DFT results

QSGW with the vertex gives ZnGeN2 (zinc germanium nitride) in P-4m2 a fundamental gap from vertex-corrected quasiparticle self-consistent GW of 3.08 eV and a lowest direct QP bandgap (QSGW incl. vertex correction) of 3.08 eV. In experiments on ZnGeN2 (Pna21), the band gap is 3.4 eV (vapor-liquid-solid grown, photoluminescence). In experiments on ZnGeN2 (orthorhombic, Pna21), the band gap is 3.3 eV.
QSGW with the vertex gives SiAs in R3m a fundamental gap from vertex-corrected quasiparticle self-consistent GW of 1.17 eV and a lowest direct QP bandgap (QSGW incl. vertex correction) of 2.60 eV. Measurements on SiAs (C2/m) find a band gap of 1.45 eV (powder, diffuse reflectance).
QSGW with the vertex predicts that pyrite-type magnesium ditelluride in Pa-3 has a fundamental gap from vertex-corrected quasiparticle self-consistent GW of 2.21 eV and a lowest direct QP bandgap (QSGW incl. vertex correction) of 2.24 eV.
QSGW with the vertex predicts that BeSiP2 in I-42d has a fundamental gap from vertex-corrected quasiparticle self-consistent GW of 2.16 eV and a lowest direct QP bandgap (QSGW incl. vertex correction) of 2.16 eV.
QSGW with the vertex gives ZrNH in F-43m a fundamental gap from vertex-corrected quasiparticle self-consistent GW of 2.80 eV and a lowest direct QP bandgap (QSGW incl. vertex correction) of 3.02 eV.
QSGW with the vertex predicts that wurtzite beryllium telluride has a fundamental gap from vertex-corrected quasiparticle self-consistent GW of 3.42 eV and a lowest direct QP bandgap (QSGW incl. vertex correction) of 4.04 eV. In the lab, BeTe (zinc blende, F-43m) shows a band gap of 2.8 eV (300 K, indirect, optical reflection) and a smallest direct gap of 4.1 eV (300 K, optical reflection).
QSGW with the vertex predicts that β-strontium bromide has a fundamental gap from vertex-corrected quasiparticle self-consistent GW of 6.99 eV and a lowest direct QP bandgap (QSGW incl. vertex correction) of 7.48 eV.